Simulation summary

When orthorhombic OsB2 in Pmmn (at 12 GPa) is calculated with SevenNet-0 (machine-learned potential), the volume is 9.0 Å³ per atom. Experiment gives OsB2 (Pmmn) at ambient pressure a volume of 9.14 Å³/atom (diffraction). We ran MACE-MPA-0 (machine-learned potential) on Sr2RuNbO6 in C2/m (-0.8% biaxial strain in the (001) plane) and found that its volume is 13.0 Å³ per atom. When NaCl-type tin selenide ((110)-plane biaxial strain: -1.2%) is calculated with PET-OMat-S (machine-learned potential), the volume is 27.4 Å³ per atom. Experimentally, unstrained SnSe (Fm-3m) has a volume of 27.27 Å³/atom (diffraction). We ran rev-vdW-DF2 on WMoSe2Te2 in P-6m2 (+2.4% biaxial strain in the (0001) plane) and found that its volume is 23.7 Å³ per atom. We ran DFT-PBE on Er2Mn6P3 in I41/amd and found that its volume is 14.4 Å³ per atom. We ran DFT-r2SCAN on Cs2AgYI6 in P4/mmm and found that its volume is 45.7 Å³ per atom. We ran PBE+D3(BJ) on Hf4SSe6Te in P3m1 (+3% uniaxial strain along [1-100]) and found that its volume is 24.8 Å³ per atom. We ran PET-OMat-S (machine-learned potential) on hcp Zn in P63/mmc (+2% uniaxial strain along [0001]) and found that its volume is 15.1 Å³ per atom. Experiment gives unstrained Zn (P63/mmc) a volume of 15.21 Å³/atom (diffraction).